Crystal  Symmetry  System  Functional  Calculated band gap E_g [eV]  experiment
NaTlO2  R-3m  -2% biaxial strain in the (0001) plane  PBE0@PBE  2.54  -
Zr-W compound ZrW₂  Fd3̄m  -  WC  0.00  band gap 0 eV (a metal, no gap)
rock-salt LiCl  Fm-3m  -  GW (G₀W₀@LDA)  9.06  band gap 9.4 eV (rock salt, mostly low-temperature values)
Al  Fm-3m  at 12 GPa  rSCAN  0.00  Al (Fm-3m) at ambient pressure: band gap 0 eV (a metal, no gap)
Hf2N2S  P-3m1  -  DFT-PBEsol  0.79  -
lithium antimonide (Li₃Sb)  Fm3̄m  -  GW (G₀W₀@PBE)  1.34  band gap 1.25 eV (β)
strontium magnesium arsenide (SrMg₂As₂)  P3̄m1  on the lattice of CaMg2As2  HSEsol  1.67  -
sodium tin phosphide (NaSnP)  P6₃mc  -  HSE06@PBE  1.13  band gap 0.95 eV (powder, diffuse reflectance)
α-AlH₃  -  at 15 GPa  PBE0  4.91  AlH3 (R-3c) at ambient pressure: optical gap 3.72 eV (powder, UV-vis diffuse reflectance absorption edge)
gallium aluminum antimonide (GaAl₃Sb₄)  P4̄m2  -  PBE0@PBE  2.02  -
zinc-blende BN  -  -3% uniaxial strain along [110]  GW (G₀W₀@PBE)  5.77  unstrained BN (cubic (zincblende), F-43m): band gap 6.0 eV (indirect)
W-Ru-Al compound WRu₂Al  Fm3̄m  -  DFT-r2SCAN  0.00  -
Pt-Ga compound Pt₂Ga₃  P3̄m1  on the lattice of Pt2Al3  DFT-PBEsol  0.00  -
ilmenite MgSnO₃  -  -  revPBE  2.91  MgSnO3 (phase not stated): optical gap 3.38 eV (film, direct allowed, spray-deposited from 1:1 Mg:Sn solution, annealed at 500 C, Tauc plot)
AlBN₂  P3m1  +2.4% biaxial strain in the (10-10) plane  DFT-PBEsol  3.69  -
Zr-In compound ZrIn  P4/nmm  -  PW91+SOC  0.00  -
LiF  Fm-3m  +1% biaxial strain in the (111) plane  DFT-PBE  8.40  unstrained LiF (Fm-3m): band gap 13.6 eV (direct)
C  Fd-3m  -  GW (G₀W₀@PBE)  5.54  band gap 5.4 eV (diamond, 298 K)
mercury gallium telluride (HgGa₂Te₄)  I4̄  on the lattice of HgIn2Te4  HSE06@PBE  1.23  -
rutile SnO₂  P4₂/mnm  -  GW (G₀W₀@PBE)  2.41  band gap 3.6 eV (tetragonal)
NaCl-type SrS  -  -  DFT-PBEsol  2.30  band gap 4.1 eV
PbFCl-type CaFCl  -  at 6 GPa  DFT-PBE  5.57  -
beta-CuI  P6₃mc  -  r2SCAN0  3.80  CuI (F-43m): band gap 2.95 eV (298 K)
B1 BaTe  -  -  GW (G₀W₀@PBE)  2.52  -